Computed values

Zr2V2WRe (space group C2/m), +1.5% shear strain between [010] and [100]
functional: r²SCAN
theoretical band gap: 0.0 eV

Pb₂ZrTiO₆ (space group Pmm2)
functional: LDA
theoretical band gap: 2.3 eV

W₅GeSi₉ (space group Imm2), uniaxial strain ε = -2.4% along [010]
functional: PBE
theoretical band gap: 0.0 eV

KTlAl₂F₈ (space group Cmmm), biaxially strained by -1% in the (001) plane
functional: HSE06@PBE
theoretical band gap: 6.3 eV

In₂SeS (space group Pmn2₁), biaxially strained by -0.8% in the (001) plane
functional: r²SCAN
theoretical band gap: 1.5 eV

K3PS4 (space group I-42m)
functional: HSE06
theoretical band gap: 3.7 eV

GeSi₃ (space group R3m)
functional: GW (G0W0@PBE)
theoretical band gap: 1.1 eV

tetragonal PbTiO3 (space group P4mm), -3% biaxial strain in the (001) plane
functional: GW (G0W0@PBE)
theoretical band gap: 3.4 eV

marcasite-type FeP₂ (space group Pnnm)
functional: r²SCAN
theoretical band gap: 0.7 eV
experimental value: band gap = 0.4 eV (C18)

GaAlN₂ (space group P3m1), uniaxial strain ε = +2.4% along [11̄00]
functional: HSE06@PBE
theoretical band gap: 3.7 eV

Pb₂CuCdO₄ (space group P4/mmm)
functional: r²SCAN
theoretical band gap: 0.0 eV

cubic ZnTe
functional: HSE06@PBE
theoretical band gap: 2.2 eV
experimental value: band gap = 2.39 eV (2 K)

GaAlSb₂ (space group P3m1)
functional: LDA
remark: doubtful: the gap is so narrow that the bands may be crossed or inverted
theoretical band gap: 0.1 eV

KLiTe₂ (space group P6₃/mmc), under 1.5 GPa pressure
functional: HSE06
theoretical band gap: 0.6 eV

PbCdSeTe (space group R3m), under 3 GPa pressure
functional: PBEsol
theoretical band gap: 0.0 eV

Be₁₂Pt (space group I4/mmm), +2.25% strain along the [001] axis, no transverse cell relaxation
functional: PBEsol
theoretical band gap: 0.0 eV

BaCaHfZrO₆ (space group I4̄), biaxially strained by +0.5% in the (100) plane
functional: PBEsol
theoretical band gap: 3.8 eV

In₃GaSe₂S₂ (space group P3m1), +3% biaxial (0001) strain at constant perpendicular cell length
functional: PBE0@PBE
theoretical band gap: 0.9 eV

Ge3Si3N8 (space group R3)
functional: HSE06
theoretical band gap: 4.3 eV

cubic KAlO₂
functional: HSE06@PBE
theoretical band gap: 4.6 eV

As₂SeTe₂ (space group C2/m)
functional: PBEsol+D3(BJ)
theoretical band gap: 0.0 eV
experimental value: As2SeTe2 (amorphous): optical gap = 1.2 eV (absorption gap extrapolated to 0 K)

GaAlO₃ (space group Cm), +2.25% biaxial (001) strain at constant perpendicular cell length
functional: PBEsol
theoretical band gap: 2.8 eV
experimental value: GaAlO3 (alloy, R-3c): band gap = 6.45 eV (film, XPS energy-loss onset)

HgTe (space group P63/mmc)
functional: HSE06
theoretical band gap: 0.0 eV
experimental value: HgTe (phase not stated): band gap = 0.0 eV (zero-gap material)

AgCu₂AuSn₂ (space group I4mm)
functional: r²SCAN
theoretical band gap: 0.0 eV

InBiGaAlSb₄ (space group C2)
functional: PBEsol
theoretical band gap: 0.0 eV

Fe₆CoPt (space group P4/mmm), biaxially strained by +3% in the (001) plane
functional: PBE
theoretical band gap: 0.0 eV

Mg₂GeSiO₆ (space group R3)
functional: LDA
theoretical band gap: 4.6 eV

α-PbO2-type TiO₂
functional: r²SCAN0
theoretical band gap: 5.1 eV
experimental value: TiO2 (Pbcn): band gap = 3.18 eV (powder, nanostructure, valence-loss EELS and UV-VIS diffuse reflectance)

LaRu₃Si₂ (space group P6/mmm), P6/mmm before relaxation
functional: LDA
theoretical band gap: 0.0 eV
experimental value: LaRu3Si2 (phase not stated): band gap = 0 eV (a metal, no gap)

HfTiMo2C4 (space group C2/m), -3% uniaxial strain along [010]
functional: PBE
theoretical band gap: 0.0 eV

Cd₂SnGeO₆ (space group R3), biaxially strained by +1.6% in the (0001) plane
functional: PBE
theoretical band gap: 0.9 eV

CsAlO₂ (space group Fd3̄m)
functional: HSE06@PBE
theoretical band gap: 5.9 eV